DFT results

Compound & Space group & Case & expt. & Theory & Remark & Result \\
\hline
ReMoW$_2$S$_8$ & Pmm2, No. 25 & - & - & PBE+D3(BJ) & - & cell length a 3.144 Å; b-axis length 12.07 Å; unit cell dimension c 5.453 Å; volumetric mass density 7.271 g/cm³; average nearest-neighbor distance 2.396 Å; mean W–neighbor distance (6 nearest neighbors) 2.408 Å \\
AlN & - & (11$\bar{2}$0)-oriented film, ca. 8 Å thick & - & PBE0@PBE & - & conduction band minimum below the vacuum level 2.30 eV \\
spherocobaltite (CoCO$_3$) & - & cadmium dopant on a cobalt site, 1 in every 8 substituted & - & DFT (r2SCAN) & not the ground state & total spin magnetic moment of the cell 21 μ_B; maximum local spin moment 2.719 μ_B \\
ordered YSc$_{0.5}$In$_{0.5}$N$_2$ & P4mm, No. 99 & - & - & DFT-LDA & - & computed widest band gap in the vicinity of the Fermi level 0.299 eV; computed electronic gap between occupied and empty levels 0.299 eV \\
TiBeB(11$\bar{2}$0) slab & P$\bar{6}$m2, No. 187 & 9.8 Å slab & - & DFT (PBEsol) & - & density of states within about 0.2 eV of the Fermi energy 0.585 states/eV per atom \\
Ga$_3$AsSb$_2$ & I$\bar{4}$m2, No. 119 & neutral lithium at an interstitial site, 30-atom host supercell, chemical potentials taken from the elemental phases & - & DFT (r2SCAN) & doubtful & formation energy -0.32 eV \\
Na3In2CoO6 & C2/m & (010) surface, 4.7 Å film & - & DFT (r2SCAN) & - & conduction band minimum below the vacuum level 3.02 eV \\
LuNbO4 & Cmmm & - & - & DFT (r2SCAN) & - & volume per atom 12.8 Å^3/atom \\
Ni3Sn2Sb2 & C2/m & (001) surface, 10.1 Å film & - & DFT-LDA & - & vacuum work function 4.45 eV \\
Al$_2$CuNi & P4/mmm, No. 123 & platinum dopant on a nickel site, 25% Pt-doped & - & rSCAN & - & density of states within about 0.4 eV of the Fermi energy 0.240 states/eV per atom \\
ordered AlTe$_{0.5}$Se$_{0.5}$ & - & arsenic dopant on a tellurium site (site 3 of 3) in a sheet, 11.1% As-doped & - & DFT (PBE) & - & E$_{vac}$ − E$_{VBM}$ 5.23 eV \\
rhombohedral Sb & - & neutral hydrogen at an interstitial site, 32-atom host supercell, chemical potentials taken from the elemental phases & - & DFT (PBE) & doubtful: it includes the strain energy of another functional's geometry & formation energy 1.16 eV \\
Cr$_2$Ti$_2$ZrN$_5$ & R3m, No. 160 & - & - & DFT (r2SCAN) & - & density of states within about 0.4 eV of the Fermi energy 0.252 states/eV per atom; spin polarisation in the vicinity of the Fermi level -14.94 %; maximum local spin moment 2.253 μ_B \\
ordered In$_{0.5}$Ga$_{0.5}$As$_{0.5}$Sb$_{0.5}$(11$\bar{2}$0) slab & R3m, No. 160 & 4.4 Å slab & - & DFT (PBE) & - & E$_{vac}$ − E$_{VBM}$ 4.98 eV \\
ferroelectric TaLiO$_3$ & - & tungsten dopant on a tantalum site, 1 in every 8 substituted & - & DFT (PBE) & - & substitution energy E$_{sub}$ 3.45 eV \\
alpha-quartz SiO2 & P3121 & (0001) surface, 5.5 Å film & bulk SiO2 (P42/mnm): optical gap 8.75 eV (single crystal, 290 K, optical absorption threshold) & DFT (PBEsol) & - & computed min. direct gap 3.525 eV \\